Computed values

compound  symmetry  experimental value  functional  result
Mg5Ga3Sn  No. 38  -  r²SCAN  solar absorption efficiency of a flat surface 30 %; localized surface plasmon resonance quality factor −ε1/ε2 at 633 nm 0.40; 633 nm reflectivity 70 %; visible light transmittance of a film 10 nm thick 12 %; ΔR between polarizations at 633 nm 7 points; average interband ε2 from 800 to 2500 nm 48.2
Zr5Si3P  No. 193  -  r²SCAN  theoretical band gap 0.00 eV
BaCaSn  No. 62  -  r²SCAN  volume 38.1 Å³/atom
Zr3Ge  No. 223  -  GGA-PBEsol  formation enthalpy -0.42 eV/atom
YOs2SiC  No. 63  -  r²SCAN  solar absorption efficiency of a flat surface 48 %; localized surface plasmon resonance quality factor −ε1/ε2 at 532 nm 0.00; 532 nm reflectivity 45 %; visible light transmittance of a film 10 nm thick 28 %; ΔR between polarizations at 532 nm 12 points
KNO  No. 15  -  HSE  theoretical smallest direct band-gap energy Eg,dir 5.07 eV
Tl2O  No. 164  -  a calculation of effective masses (r2SCAN on HSE06+D3's structure, without spin-orbit coupling)  hole effective mass in the lightest direction 0.21 m0; mh* along the heaviest direction 0.24 m0; energy separation between the highest and second-highest valence bands at the VBM k-point 2.19 eV; minimum CB to CB+1 separation ΔE_min around the CBM 2.82 eV; closest approach in energy of the top valence band to the next lower band around the VBM 2.01 eV; r2SCAN mean effective mass m* of the heavier carrier type 0.23 m0
LiThCuP2  No. 156  -  r²SCAN  ρ 6.38 g/cm³; cohesive energy 4.67 eV/atom
Bi2O2ICl  P4mm  Bi2O2ICl (alloy, P4/nmm): band gap = 1.86 eV (optical absorption edge)  HSE  theoretical band gap 2.34 eV
Sc2O2Se  No. 164  -  r²SCAN  formation enthalpy -3.22 eV/atom
LiPbAlS4  No. 82  -  r²SCAN  volume 24.2 Å³/atom
BaB2O4  No. 5  BaB2O4 (R3c): volume = 13.84 Å³/atom (123 K, diffraction)  r2SCAN+rVV10  volume 13.8 Å³/atom
Ni2H3AsO6  Cm  -  r2SCAN+rVV10  volume 8.6 Å³/atom
NiGa2Se2  R3m  -  HSE  theoretical band gap 0.00 eV
ZrI2  No. 31  -  r2SCAN+rVV10  magnetization M 0.00 μ_B/atom
Ga2GeS4  No. 3  -  r2SCAN+rVV10  electron effective mass m* 0.46 m0